{"formula": "MgHg2ZnTe4", "sg": "R3m", "case": "point defect Br(Te) (next to 3 Hg and 1 Zn), 1 in 16", "xc": "DFT-HSE06", "theoretical maximum gap around the Fermi energy [eV]": 0.622, "theoretical energy gap between occupied and unoccupied states [eV]": 0.000}
{"formula": "α-cristobalite GeO2", "xc": "DD-RSH-CAM", "theoretical maximum gap around the Fermi energy [eV]": 8.371, "theoretical energy gap between occupied and unoccupied states [eV]": 8.371, "experiment": "GeO2 (amorphous): optical gap 5.6 eV (absorption edge, fused glass)"}
{"formula": "LiNbO3-type ZnGeO3", "sg": "R3c", "xc": "DD-PBE0", "theoretical maximum gap around the Fermi energy [eV]": 4.228, "theoretical energy gap between occupied and unoccupied states [eV]": 4.228}
{"formula": "orthorhombic CdP2", "case": "point defect B(P) (site 2 of 2), 1 in 16", "xc": "DFT-HSE06", "theoretical maximum gap around the Fermi energy [eV]": 1.029, "theoretical energy gap between occupied and unoccupied states [eV]": 1.029, "experiment": "undoped CdP2 (phase not stated): band gap 2.02 eV"}
{"formula": "β-V2O5", "case": "point defect K(V) (9-fold site), 1 in 8", "xc": "rVV10", "theoretical maximum gap around the Fermi energy [eV]": 0.679, "theoretical energy gap between occupied and unoccupied states [eV]": 0.053, "experiment": "undoped V2O5 (Pmmn): optical gap 2.31 eV (powder, diffuse reflectance)"}
{"formula": "AgNCO", "sg": "P21/m", "case": "Cl substituting for O, 1 in 8", "xc": "HSE06+D3(BJ)", "theoretical maximum gap around the Fermi energy [eV]": 2.748, "theoretical energy gap between occupied and unoccupied states [eV]": 0.537, "total spin moment per cell [μ_B]": 1, "highest spin magnetic moment among all atomic sites [μ_B]": 0.222}
{"formula": "rocksalt BaO", "case": "point defect Ce(Ba), 12.5% Ce", "xc": "DD-r2SCANH", "remark": "doubtful: the moment doesn't fit the electron count, so bands are partly filled on this k-mesh", "theoretical maximum gap around the Fermi energy [eV]": 1.643, "theoretical energy gap between occupied and unoccupied states [eV]": 0.000, "total spin moment per cell [μ_B]": 1.25, "highest spin magnetic moment among all atomic sites [μ_B]": 0.979, "experiment": "undoped BaO (Fm-3m): band gap 4.2 eV (single crystal)"}
{"formula": "Ag2ZnSiS4", "sg": "Pmn2_1", "case": "point defect Ge(Si), 1 in 4", "xc": "DFT (LDA)", "theoretical maximum gap around the Fermi energy [eV]": 0.986, "theoretical energy gap between occupied and unoccupied states [eV]": 0.986, "experiment": "undoped Ag2ZnSiS4 (monoclinic, Pc): band gap 3.28 eV (direct)"}
{"formula": "K2ScTlI6", "sg": "R3", "xc": "mTASK", "theoretical maximum gap around the Fermi energy [eV]": 3.485, "theoretical energy gap between occupied and unoccupied states [eV]": 3.485}
{"formula": "InGa2AlSe4", "sg": "P3m1", "case": "point defect Pb(Al) (next to 1 In and 3 Se), 1 in 6", "xc": "HSE06+D3(BJ)", "theoretical maximum gap around the Fermi energy [eV]": 0.370, "theoretical energy gap between occupied and unoccupied states [eV]": 0.243, "total spin moment per cell [μ_B]": 1, "highest spin magnetic moment among all atomic sites [μ_B]": 0.125}
{"formula": "monoclinic InVO4", "sg": "C2/m", "xc": "DSH", "theoretical maximum gap around the Fermi energy [eV]": 6.166, "theoretical energy gap between occupied and unoccupied states [eV]": 6.166}
{"formula": "Ga2Al3PAs4", "sg": "R3m", "case": "neutral As-on-P antisite, 70-atom cell", "xc": "GW (G0W0 from r2SCAN)", "theoretical maximum gap around the Fermi energy [eV]": 2.117, "theoretical energy gap between occupied and unoccupied states [eV]": 2.117}
{"formula": "Na2Ga2GeSe6", "sg": "Fdd2", "xc": "DD-r2SCANH", "theoretical maximum gap around the Fermi energy [eV]": 3.462, "theoretical energy gap between occupied and unoccupied states [eV]": 3.462}
{"formula": "Ga3Al2P2Sb3", "sg": "Cm", "case": "neutral point defect P(Sb) (site 1 of 3), 30-atom cell", "xc": "DFT-HSE06", "theoretical maximum gap around the Fermi energy [eV]": 1.262, "theoretical energy gap between occupied and unoccupied states [eV]": 1.262}
{"formula": "ZnTiF6", "sg": "P-31c", "xc": "PBE0", "theoretical maximum gap around the Fermi energy [eV]": 7.558, "theoretical energy gap between occupied and unoccupied states [eV]": 7.558}
{"formula": "Sn7GeO8", "sg": "P4mm", "case": "Pb substituting for Sn (site 3 of 5), 1 in 14", "xc": "DFT-HSE06", "theoretical maximum gap around the Fermi energy [eV]": 0.586, "theoretical energy gap between occupied and unoccupied states [eV]": 0.586}
{"formula": "InGa4AlP6", "sg": "Pmm2", "case": "neutral point defect v(P) (site 1 of 6), 24-atom cell", "xc": "DFT-HSE06", "theoretical maximum gap around the Fermi energy [eV]": 0.792, "theoretical energy gap between occupied and unoccupied states [eV]": 0.000}
{"formula": "cubic WO3", "case": "point defect Ir(W), 1 in 8", "xc": "DD-RSH-CAM", "remark": "doubtful", "theoretical maximum gap around the Fermi energy [eV]": 0.676, "total spin moment per cell [μ_B]": 3, "highest spin magnetic moment among all atomic sites [μ_B]": 1.319, "experiment": "undoped WO3 (P21/c): band gap 2.7 eV"}
{"formula": "RbScIn2Cl6", "sg": "R3", "case": "point defect Pb(In) (site 2 of 2), 1 in 6", "xc": "DFT (LDA)", "theoretical maximum gap around the Fermi energy [eV]": 2.234, "theoretical energy gap between occupied and unoccupied states [eV]": 0.371}
{"formula": "Pt2Se3Te", "case": "sheet", "xc": "HSE06+D3(BJ)", "theoretical maximum gap around the Fermi energy [eV]": 0.846, "theoretical energy gap between occupied and unoccupied states [eV]": 0.846}
{"formula": "Y5ScN6", "sg": "C2/m", "case": "In substituting for Y (site 3 of 3), 1 in 15", "xc": "DFT-PBEsol", "theoretical maximum gap around the Fermi energy [eV]": 0.258, "theoretical energy gap between occupied and unoccupied states [eV]": 0.258}
{"formula": "SnGe5SSe5", "sg": "Pm", "xc": "mBEEF", "theoretical maximum gap around the Fermi energy [eV]": 0.324, "theoretical energy gap between occupied and unoccupied states [eV]": 0.324}
{"formula": "In3Ga3SSe5", "case": "point defect Ge(Ga) (next to 1 In, 2 S and 1 Se) in a sheet, 1 in 9", "xc": "DFT-HSE06", "theoretical maximum gap around the Fermi energy [eV]": 1.283, "theoretical energy gap between occupied and unoccupied states [eV]": 0.000}
{"formula": "UPd2S4", "sg": "C2/c", "case": "neutral S-on-Pd antisite, 28-atom cell", "xc": "TPSSh", "theoretical maximum gap around the Fermi energy [eV]": 0.657, "theoretical energy gap between occupied and unoccupied states [eV]": 0.657, "total spin moment per cell [μ_B]": 8, "highest spin magnetic moment among all atomic sites [μ_B]": 2.004}